Simulation summary

WC-type vanadium(III) nitride, +3% uniaxial strain along [1-100], other dimensions held by PBEsol => average nearest-neighbor distance ⟨d_NN⟩ 2.054 Å, smallest first-neighbour distance of vanadium 2.054 Å, longest V bond length in the first coordination shell 2.075 Å
hexagonal zinc(II) sulfide by PBE+D3 => computed E_gap 2.42 eV [lab value: band gap 3.91 eV (2H, 2 K, gap at Gamma)]
AgBF4 in Cmcm by LAK => electron effective mass 0.64 mₑ
Co2AlPb2 in P-3m1 by LDA => a-axis length 3.992 Å, crystal density 10.25 g/cm³, average nearest-neighbor distance ⟨d_NN⟩ 2.514 Å, smallest first-neighbour distance of aluminum 2.393 Å, longest Al bond length in the first coordination shell 2.393 Å
KTe2O6 in Fd-3m by PBEsol => cell volume per atom 15.6 Å³ per atom [lab value: KTe2O6 (C2/m): volume 14.34 Å³/atom (diffraction)]
ordered Al₀.₇₅In₀.₂₅P in Amm2, +2.25% uniaxial strain along [100] by GW (G₀W₀@PBEsol) => computed E_gap 2.15 eV
WMoS₃Se in P3m1, -4.5% biaxial strain in the (0001) plane by GFN1-xTB (tight binding) (remark: doubtful: it relaxed to a cell whose proportions differ from the given one's by over 8%) => strain energy per atom 49.85 meV atom⁻¹, mean in-plane stress σ_∥ (positive = tensile) -10.89 GPa
pre-perovskite lead titanium oxide in I4/m by PBE => electron effective mass 1.09 mₑ